Simulation summary

GGA-PBEsol predicts that ZrVCl6 [Fm-3m, #225] (on the lattice of ZrTaCl6) has a net magnetic moment μ of 0.38 μ_B/atom.
GGA-PBEsol gives Ta2O5 [Pmmn, #59] a static relative permittivity of 101.7. When Ta2O5 (phase not stated) is measured, the static permittivity is 26.
r2SCAN meta-GGA predicts that Si5GeN8 [Cc, #9] (remark: doubtful) has a ΔE_f of -1.14 eV atom⁻¹.
GGA-PBE gives Hf2Nb2VC5 [R3m, #160] (remark: doubtful: it includes the strain energy of another functional's geometry) a ΔE_f of -0.72 eV atom⁻¹.
r2SCAN meta-GGA gives AlPt2 [I4/mmm] (remark: without LO-TO splitting) a highest optical phonon frequency at Γ of 353 cm⁻¹.
rev-vdW-DF2 predicts that Ge2Ga2Te5 [P-3m1] has a DOS near E_F (about ±0.2 eV) of 0.393 states/eV per atom.
GGA-PBEsol gives CoPt2Al [R3m] a DOS near E_F (about ±0.2 eV) of 0.986 states/eV per atom, a ⟨v_F⟩ of 3.039 10⁵ m/s, a spin polarization near E_F of -36.92 %, a highest spin moment of any atom of 1.128 μB, a Drude ħω_p (rms average over x, y and z) of 5.285 eV and an intraband plasma energy for polarisation parallel to the basal plane of 5.931 eV.
GGA-PBEsol gives CaZnGe2O6 [P4/mmm, #123] a V/N of 10.2 Å³/atom. When CaZnGe2O6 (C2/c) is measured, the volume is 12.01 Å³/atom (298 K, diffraction).
GGA-PBEsol predicts that Ga3AlN4 [Pm, #6] (-2.25% biaxial strain in the (001) plane, other dimensions held) has an elastic strain energy of 17.34 meV/atom and an average in-plane stress (tensile positive) of -11.41 GPa.
PET-OMAD-S (machine-learned potential) gives Sc4InAlN6 [Cm, #8] (+5.4% shear strain between [100] and [010]) an elastic strain energy of 10.89 meV/atom and a shearing stress of 5.958 GPa.
GGA-PBE gives CaMnSSe [Cm, #8] a highest spin moment of any atom of 4.648 μB.
MACE-MPA-0 (machine-learned potential) gives Rb4ZnPAs [R3m, #160] a polycrystalline shear modulus in the Voigt-Reuss-Hill approximation of 5.41 GPa, a VRH-averaged elastic modulus E of 14.40 GPa, a second-order elastic constant C11 of 23.30 GPa, a second-order elastic constant C12 of 9.89 GPa, a second-order elastic constant C13 of 7.50 GPa and a second-order elastic constant C33 of 32.01 GPa.
SevenNet-l3i5 (machine-learned potential) predicts that Cd8S2Se3Te3 [Pmm2, #25] has a ΔE_f of -0.42 eV atom⁻¹.
SevenNet-l3i5 (machine-learned potential) predicts that Sr2NbTiO6 [P4/mmm, #123] (remark: without LO-TO splitting) has a highest optical phonon frequency at Γ of 596 cm⁻¹.
PBE+U gives Re3MoO12 [P4/mmm, #123] a theoretical bandgap energy of 0.00 eV.
r2SCAN meta-GGA predicts that Hg2STe [P3m1, #156] has a polycrystalline shear modulus in the Voigt-Reuss-Hill approximation of 11.41 GPa, a VRH-averaged elastic modulus E of 31.61 GPa, a second-order elastic constant C11 of 62.37 GPa, a second-order elastic constant C12 of 40.17 GPa, a second-order elastic constant C13 of 32.63 GPa and a second-order elastic constant C33 of 80.79 GPa.